Calculated properties

| formula | space group | case | theory | remark | result | measured |
|---|---|---|---|---|---|---|
| Ga5Ba6N | R-3c, #167 | - | HSE | - | density of states within about 0.4 eV of the Fermi energy 0.415 states/eV per atom | - |
| Ga2CdZn2La2 | C2/m, #12 | - | r²SCAN+SOC | doubtful: it includes the strain energy of another functional's geometry | formation energy -0.52 eV per atom | - |
| D022 Al3V | I4/mmm, #139 | Y replacing vanadium, 1/9 substitution | HSE | - | ΔE_sub 1.70 eV | - |
| Nb2Ti2SrO6 | Cmmm, #65 | Cl replacing O (3-fold site), 1/18 substitution | r²SCAN | doubtful: it includes the strain energy of another functional's geometry | ΔE_sub 3.18 eV | - |
| CoGeO3 | C2/c | - | GGA-PBEsol | - | maximum local spin moment 2.546 μB | ordered moment 4.39 μB (single crystal, for Co, 3 K, single-crystal neutron diffraction) |
| Al2La8Ge | C2/m, #12 | - | GGA-PBEsol | without LO-TO splitting | maximum zone-center phonon frequency (no LO-TO splitting) 234 cm^-1 | - |
| BaAuNiSn2 | P4/nmm | (100) surface, 7.0 Å film | GGA-PBEsol | - | E_surf 0.82 J/m² | - |
| Sc5Si2Te | Fmmm, #69 | - | GGA-PBEsol | - | density of states within about 0.4 eV of the Fermi energy 1.254 states/eV per atom | - |
| Co3U | C2/m, #12 | Fe replacing Co (site 1 of 3), 1/27 substitution | r²SCAN | - | density of states within about 0.4 eV of the Fermi energy 1.458 states/eV per atom | - |
| Zr3Pd4P2As2 | I-42m | - | HSE | - | formation energy -0.92 eV per atom | - |
| Al3Y9SO2 | P-3m1, #164 | - | SevenNet-0 (machine-learned potential) | - | polycrystalline shear wave velocity 2.577 km s⁻¹; Debye temperature (elastic) 300.3 K | - |
| Sn2ZnMg3O8 | Imm2, #44 | neutral Mg monovacancy (6-fold site), 28-site supercell, all Δμ = 0 relative to the elemental phases | LDA | doubtful: it includes the strain energy of another functional's geometry | defect formation enthalpy ΔHf 9.14 eV | - |
| SnLa6Sb | P4/mmm, #123 | neutral Sn monovacancy, 32-site supercell, all Δμ = 0 relative to the elemental phases | r²SCAN+SOC | doubtful: it includes the strain energy of another functional's geometry | defect formation enthalpy ΔHf 3.74 eV | - |
| TiB2 | P-3m1, #164 | Zr replacing Ti, 1/18 substitution | vdW-DF3-opt2 | - | density of states within about 0.4 eV of the Fermi energy 0.139 states/eV per atom | - |
| Nb2La2O5S2 | I4/mmm, #139 | neutral B interstitial, 33-site supercell, all Δμ = 0 relative to the elemental phases | TM | doubtful: it includes the strain energy of another functional's geometry | defect formation enthalpy ΔHf 1.42 eV | - |
| CrLaCl5F | I4mm, #107 | - | optPBE-vdW | - | formation energy -2.10 eV per atom | - |
| Cu4Ag3 | R-3m, #166 | (11-20) face, 4.1-Å-thick slab | WC | doubtful: it includes the strain energy of another functional's geometry | E_surf 1.61 J/m² | - |
| mu-Ni6Ta7 | - | - | r²SCAN+rVV10 | - | calculated band-gap energy 0.00 eV | - |
| Zn6Pt3Ba2 | P31m, #157 | - | LDA | - | density of states within about 0.4 eV of the Fermi energy 0.379 states/eV per atom | - |
| ZnMg2N2 | I4/mmm, #139 | (110) face, 6.6-Å-thick slab | GGA-PBEsol | - | CBM depth below vacuum 3.51 eV | - |
| AgY4 | I4/m, #87 | Pb replacing Ag, 1/5 substitution | GGA-PBEsol | - | density of states within about 0.4 eV of the Fermi energy 1.326 states/eV per atom | - |
| zinc-blende AlP | - | - | r²SCAN | - | lattice parameter along the a axis 16.44 Å | a = 5.451 Å (cubic) |
| AgNiF2 | R-3m, #166 | (11-20) face, 7.3-Å-thick slab | HSE | - | total magnetic moment per atom 0.49 Bohr magnetons per atom | - |
| Ta2Al4C5 | C2/m, #12 | neutral C monovacancy (next to 4 Al), 33-site supercell, all Δμ = 0 relative to the elemental phases | GGA-PBEsol | - | defect formation enthalpy ΔHf 0.95 eV | - |